r2SCAN meta-GGA run on ScWF6 [P4/m] finished: formation enthalpy = -3.22 eV/atom
r2SCAN meta-GGA run on NaTlSn2 [C2221] finished: formation enthalpy = -0.10 eV/atom
r2SCAN meta-GGA run on LaAsBr6 [P3] finished: formation enthalpy = -1.36 eV/atom
r²SCAN+U run on NaFeO2 [R3] finished: formation enthalpy = -1.72 eV/atom; vs experiment: NaFeO2 (orthorhombic, Pna21): formation enthalpy -698.3 kJ/mol (298 K)
r²SCAN+U run on TlCoCl3 [Pnma] finished: formation enthalpy = -1.10 eV/atom
r²SCAN+rVV10 run on RbTlSn2Se6 [P1] finished: formation enthalpy = -0.58 eV/atom
r2SCAN meta-GGA run on Ca2Co3O7 [C2/m] finished: formation enthalpy = -1.87 eV/atom
DFT (PBE) run on Ba2UO5 [C2/c], no spin finished: formation enthalpy = -3.07 eV/atom
r2SCAN meta-GGA run on scheelite LiYF4 finished: formation enthalpy = -4.06 eV/atom
r2SCAN meta-GGA run on AgMo6S8 [R-3] finished: formation enthalpy = -0.76 eV/atom
r2SCAN meta-GGA run on double perovskite Ba2YTaO6 [Fm-3m] finished: formation enthalpy = -3.48 eV/atom
r²SCAN+U+rVV10 run on InCrF3 [P3121] finished: formation enthalpy = -2.29 eV/atom
r²SCAN+rVV10 run on RbFeF4 [Pbcm] finished: formation enthalpy = -2.85 eV/atom
r2SCAN meta-GGA run on Rb2NaIrF6 [Fm-3m] finished: formation enthalpy = -2.55 eV/atom
r2SCAN meta-GGA run on UNiGe [Pnma] finished: formation enthalpy = -0.52 eV/atom
r²SCAN+D4 run on La(OH)3 [Pmn21] finished: formation enthalpy = -2.06 eV/atom; vs experiment: La(OH)3 (amorphous): formation enthalpy -1410 kJ/mol
DFT (PBE) run on LaZn2 [P6/mmm] finished: formation enthalpy = -0.35 eV/atom; vs experiment: LaZn2 (Imma): formation enthalpy -101.1 kJ/mol (powder, 298 K, solution calorimetry in liquid tin)
r²SCAN+U run on KNiMn3O8 [R-3m] finished: formation enthalpy = -1.74 eV/atom
r²SCAN+rVV10 run on chalcopyrite MgSiAs2 finished: formation enthalpy = -0.41 eV/atom
r2SCAN meta-GGA run on Ta3Ni3BP2 [P-6] finished: formation enthalpy = -0.71 eV/atom
r2SCAN meta-GGA run on Li2Fe5S8 [P2] finished: formation enthalpy = -0.73 eV/atom
r2SCAN meta-GGA run on K3TiAs2 [Ibam] finished: formation enthalpy = -0.72 eV/atom
r²SCAN+rVV10 run on Cs2ThI6 [Fm-3m] finished: formation enthalpy = -1.64 eV/atom
r2SCAN meta-GGA run on Au4In7 [P-43m] finished: formation enthalpy = -0.22 eV/atom
r²SCANh run on Li5TiP3 [C2/c] finished: formation enthalpy = -0.90 eV/atom
r2SCAN meta-GGA run on LiBH4 [P63mc] finished: formation enthalpy = -0.33 eV/atom; vs experiment: LiBH4 (Pnma): formation enthalpy -190.8 kJ/mol (298 K)
r²SCAN+rVV10 run on LiOH·3H2O [P1] finished: formation enthalpy = -1.19 eV/atom
r²SCAN+rVV10 run on CrSbS [P213] finished: formation enthalpy = -0.49 eV/atom
r2SCAN meta-GGA run on KTiCl3 [P63/mmc] finished: formation enthalpy = -1.99 eV/atom
r2SCAN meta-GGA run on MgBeSi2N4 [Pc] finished: formation enthalpy = -1.34 eV/atom
r2SCAN meta-GGA run on ScZrN2 [R-3m] finished: formation enthalpy = -2.10 eV/atom
r²SCAN+rVV10 run on Tl2Hg3Se4 [Pbcn] finished: formation enthalpy = -0.32 eV/atom